Simulation summary

Q: What does PBEsol give for tetragonal NaMgAs (No. 129) (biaxial ε∥ = +1%, (001) plane)?
A: The mean atomic volume is 23.0 Å³ per atom.
Experimentally, unstrained NaMgAs (P4/nmm) has a volume of 23.26 Å³/atom (diffraction).